crystal; space group; case; method; remark; E_vac − E_CBM [eV]; measured
Hg2MgSTe2; Imm2; (100) surface, 8.9 Å film; DFT-r2SCAN; -; 4.60; -
B1 PbSe (0 0 1) surface; -; 12.2 Å thick; HSE06@PBE; -; 3.38; PbSe (Fm-3m): electron affinity 4.2 eV
tetragonal Mg3O4Zn (1 0 0) surface; I4/mmm, No. 139; 10.7 Å thick; DFT (LDA); -; 2.54; -
tetragonal InLiO2 (1 1 0) surface; I4_1/amd, No. 141; 7.7 Å thick; TPSS; -; 3.61; -
epsilon-GaTe; -; sheet, number of layers: 2; PBE+D3(BJ); doubtful; 3.95; -
rock-salt CaTe (0 0 1) surface; -; 12.6 Å thick; DFT-PBEsol; -; 3.10; CaTe (Fm-3m): electron affinity 3.53 eV (temperature dependence of conductivity and thermionic emission)
monoclinic SSe3SnZr; Cm, No. 8; sheet, number of layers: 2; DFT-PBE; doubtful; 5.32; -
α-quartz O2Si (0001) surface; -; 12.7 Å thick; r2SCAN+D3(BJ); -; 4.22; O2Si (phase not stated): electron affinity 0.9 eV
CuPt-ordered AlAs2Ga (11-20) surface; R3m, No. 160; 12.1 Å thick; DFT-PBEsol; -; 4.29; -
InGaSb2; P3m1; (11-20) surface, 4.5 Å film; PBE+D3; -; 3.69; -
tetragonal Al2As3In (1 0 0) surface; I-4m2, No. 119; 8.2 Å thick; PBE+D3(BJ); -; 4.11; -
Si3N4; -; (0001) film, about 7 Å thick, with Sb for the outermost N; HSE06@PBE; -; 3.42; -